Calculated properties

Q: What does DD-RSH-CAM give for Bi2O2Se in I4/mmm (+1% uniaxial strain along [001])?
A: The calculated direct band gap is 2.138 eV.

Q: What does MN12-SX give for Ga2TeS in R3m, #160 (at 2 GPa)?
A: The calculated direct band gap is 1.312 eV.

Q: What does DFT (LDA) give for YSc2AlN4 in Pmmm, #47 (remark: doubtful: the gap is so narrow that the bands may be crossed or inverted)?
A: The calculated direct band gap is 0.149 eV.

Q: What does DD-r²SCANH give for cubic boron monoarsenide (+1% (110) biaxial strain)?
A: The calculated direct band gap is 3.784 eV.
When unstrained BAs (zinc blende, F-43m) is measured, the smallest direct gap is 4.12 eV (300 K, spectroscopic ellipsometry).

Q: What does PBE0 give for Zn4STe3 in R3m?
A: The calculated direct band gap is 2.033 eV.

Task: estimate the Hartree-Fock result for CdSnAs2 (cadmium tin diarsenide) in P-4m2, #115 (+1.2% (001) biaxial strain).
Answer: calculated direct band gap 5.069 eV
As measured, unstrained CdSnAs2 (chalcopyrite, I-42d) has a band gap of 0.26 eV.

Task: estimate the DFT-PBEsol result for BeCu2SiS4 in I-42m, #121 (+2% (100) biaxial strain).
Answer: calculated direct band gap 1.466 eV

Task: estimate the DFT-HSE06 result for InB3N4 in Cm, #8.
Answer: calculated direct band gap 1.878 eV

Q: What does DFT-r2SCAN give for NaLiIn2Te4 in I-4, #82 ([001]–[100] shear strain: +4.5%)?
A: The calculated direct band gap is 1.740 eV.

Q: What does r²SCAN+D4 give for Bi2Sb2SSeTe4 in Cm (+2% uniaxial strain along [001])?
A: The calculated direct band gap is 0.513 eV.

Q: What does AM05 give for CsKH2S2 in Pm (-2% biaxial strain in the (100) plane)?
A: The calculated direct band gap is 3.106 eV.

Q: What does WC give for wurtzite ZnS in P63mc (+3% shear strain between [0001] and [11-20])?
A: The calculated direct band gap is 2.312 eV.
When unstrained ZnS (2H, P63mc) is measured, the band gap is 3.91 eV (2 K, gap at Gamma).

Task: estimate the HISS+SOC result for Hg2CdSTe2 in Cm, #8.
Answer: calculated direct band gap 0.496 eV

Task: estimate the DFT-HSE06 result for Zn2SSe in P3m1, #156.
Answer: calculated direct band gap 2.682 eV

Task: estimate the GW (G0W0@HSE06) result for In2GaAlP4 in Cm (-3.6% biaxial strain in the (100) plane).
Answer: calculated direct band gap 1.946 eV

Task: estimate the DFT-HSE06 result for BaSn2S3 in C2/c, #15.
Answer: calculated direct band gap 2.219 eV

Task: estimate the WC result for MgCdSSe in P3m1, #156 (at 3 GPa).
Answer: calculated direct band gap 1.714 eV

Task: estimate the HISS result for CuIn2SbSe2 in I-4m2, #119.
Answer: calculated direct band gap 0.651 eV and hole effective mass (harmonic mean over directions) 0.177 m₀

Q: What does DD-RSH-CAM give for InTaO4 in Cmmm (+2% uniaxial strain along [100], other dimensions held)?
A: The calculated direct band gap is 4.878 eV.

Q: What does SCAN0 give for KCaCoH6 in F-43m, #216?
A: The calculated direct band gap is 5.893 eV.

Q: What does N12-SX give for Zn5HgO6 in C2/m?
A: The calculated direct band gap is 1.174 eV.

Q: What does DFT-HSE06 give for Cs4OBrI in I4mm, #107?
A: The calculated direct band gap is 1.916 eV and the hole effective mass (harmonic mean over directions) is 1.046 m₀.

Q: What does DFT-HSE06 give for Y2S2Te in P-3m1, #164?
A: The calculated direct band gap is 2.914 eV.

Q: What does mTASK give for Mg2Zn2Se3Te in R3m, #160?
A: The calculated direct band gap is 2.372 eV.